## SrCaSi (P42/mmc)
HSE12 results
calculated smallest direct gap: 0.790 eV

## PbMg2SeTe2 (Cm)
AM05 results
calculated smallest direct gap: 1.975 eV

## In3BP4 (Pmm2)
HSE06 results
calculated smallest direct gap: 1.208 eV

## PbZnSe2 (Pmn21), keeping the HgZnSe2 lattice
evGW@r²SCAN results
remark: doubtful: a control may not isolate what it is meant to, or may not be quite as described
calculated smallest direct gap: 1.548 eV

## R-niobium pentoxide, -2% axial strain in the [001] direction
SG4 results
calculated smallest direct gap: 2.836 eV
measured: unstrained Nb2O5 (orthorhombic T-phase, Pbam): band gap 3.42 eV (powder, UV-vis spectroscopy)

## CsRbAgSb (P21/m)
PBEsol results
calculated smallest direct gap: 1.117 eV

## InGaAl2O6 (R-3), -0.5% axial strain in the [0001] direction
HSE06 results
calculated smallest direct gap: 5.255 eV

## Al5PSb4 (I-4)
LMBJ results
calculated smallest direct gap: 2.088 eV

## Cd6SeS3Te2 (C2), [100], [010] shear strain component = +1.2%
HSE06 results
calculated smallest direct gap: 1.391 eV
energy relative to the unstrained cell: 0.296 meV/atom
shear stress: 0.273 GPa

## RbK2ReO4 (I-4), at a pressure of 5 GPa
HISS results
calculated smallest direct gap: 4.438 eV

## zinc-blende gallium nitride, biaxial ε_∥ = -1.2%, (110) plane
HSE06 results
calculated smallest direct gap: 3.114 eV
measured: unstrained GaN (zincblende, F-43m): band gap 3.3 eV (0 K, direct)

## ilmenite magnesium titanate
PBEsol results
calculated smallest direct gap: 3.653 eV
measured: band gap 3.7 eV (298 K)

## CaSnN2O8 (C2/m)
PBEsol results
calculated smallest direct gap: 2.578 eV

## ZrTiS2Se2 (P3m1)
r²SCAN-L results
calculated smallest direct gap: 0.379 eV

## Ga2AlSb3 (I-4m2)
PBEsol+D3 results
calculated smallest direct gap: 0.382 eV

## CdTe (cadmium telluride) (P42/mnm)
HSE06 results
calculated smallest direct gap: 1.634 eV
measured: CdTe (cubic, F-43m): band gap 1.44 eV (direct)

## Ag2Ga2TeS3 (C2)
mTASK results
calculated smallest direct gap: 2.123 eV

## K3SbS3 (potassium thioantimonite) (R3m)
PBEsol results
calculated smallest direct gap: 2.571 eV

## Au2O3 (Fdd2)
WC results
calculated smallest direct gap: 1.025 eV

## ZnGa2SiAs4 (I-42m), biaxial ε_∥ = +2%, (100) plane
LDA results
calculated smallest direct gap: 0.285 eV

## GaAl2PAs2 (P3m1)
PBEsol+D3 results
calculated smallest direct gap: 1.431 eV

## clausthalite (lead selenide), biaxial ε_∥ = +0.5%, (110) plane
HSE06 results
calculated smallest direct gap: 0.733 eV
measured: unstrained PbSe (rocksalt, Fm-3m): smallest direct gap 0.29 eV (300 K, direct)

## CaTl2I4 (C2/m), -2.4% axial strain in the [010] direction
PBEsol results
calculated smallest direct gap: 2.701 eV

## CsCdAs (P4/nmm)
DD-r²SCANH results
calculated smallest direct gap: 1.084 eV

## TiGe3C4 (R3m)
HSEsol results
calculated smallest direct gap: 2.497 eV

## Ba3Sr3Te2Se4 (C2)
HSE12 results
calculated smallest direct gap: 3.162 eV

## TlSb2O4Br (P4/mmm)
r²SCAN+D4 results
calculated smallest direct gap: 2.061 eV

## Ca3SiO5 (tricalcium silicate) (P-43m)
WC results
calculated smallest direct gap: 3.376 eV

## In4AsPSb2 (I-4), uniaxially strained by +2% along [001], zero transverse strain
HSE06 results
calculated smallest direct gap: 0.392 eV
energy relative to the unstrained cell: 3.719 meV/atom
uniaxial stress, positive in tension: 1.584 GPa

## baddeleyite-type hafnium oxide, at a pressure of 6 GPa
RS-DDH results
calculated smallest direct gap: 6.377 eV
measured: HfO2 (monoclinic, P21/c) at ambient pressure: smallest direct gap 5.61 eV (powder, 300 K, diffuse reflectance)

## Mg3BN3 (P4/mmm), -3% biaxial strain in the (001) plane
HSE06 results
calculated smallest direct gap: 1.806 eV

## In5GaAs3PSb2 (P1), biaxial ε_∥ = -2.4%, (010) plane
HSE06 results
calculated smallest direct gap: 0.381 eV